Computed values

α-quartz germanium dioxide (No. 154) | DFT (LDA) (remark: doubtful) | calculated smallest direct gap: 3.467 eV [lab value: band gap = 6.6 eV (hexagonal, quartz type)]
M'-YTaO4 (P2/c), -0.8% uniaxial strain along [100] | DFT-PBE | calculated smallest direct gap: 4.399 eV [lab value: unstrained YTaO4 (C2/c): band gap = 5.0 eV (transmittance)]
hexagonal InO3Sc (No. 194) | DFT-r2SCAN | calculated smallest direct gap: 3.167 eV
ZrSnS4, sheet, +0.8% uniaxial strain in its plane, at right angles to a shortest lattice vector | DFT-r2SCAN | calculated smallest direct gap: 1.234 eV
ordered GaTe0.5Se0.5, sheet | DFT-PBEsol | calculated smallest direct gap: 1.169 eV
tetragonal ordered GaP0.75As0.25 (No. 115), under biaxial strain of -2.4% in the (001) plane | GW (G0W0 from PBEsol) | calculated smallest direct gap: 1.962 eV
GST124, sheet, uniaxial strain of -0.5% in the sheet plane, transverse to the shortest primitive vector | HSE06@PBE | calculated smallest direct gap: 0.821 eV
monoclinic AlGaInP3 (No. 8) | DFT-PBE | calculated smallest direct gap: 1.171 eV
gamma-Si3N4 (Fd-3m) | HSE06@PBE | calculated smallest direct gap: 4.690 eV [lab value: band gap = 4.85 eV (powder, soft X-ray emission and absorption)]
Zn2STe (P3m1), at 1.5 GPa | DFT-PBE | calculated smallest direct gap: 0.276 eV
triclinic Ge2O8SiSn (No. 2) | HSE06@PBE | calculated smallest direct gap: 3.251 eV
HfZrO4 (Pc), at 4.5 GPa | HSEsol | calculated smallest direct gap: 5.396 eV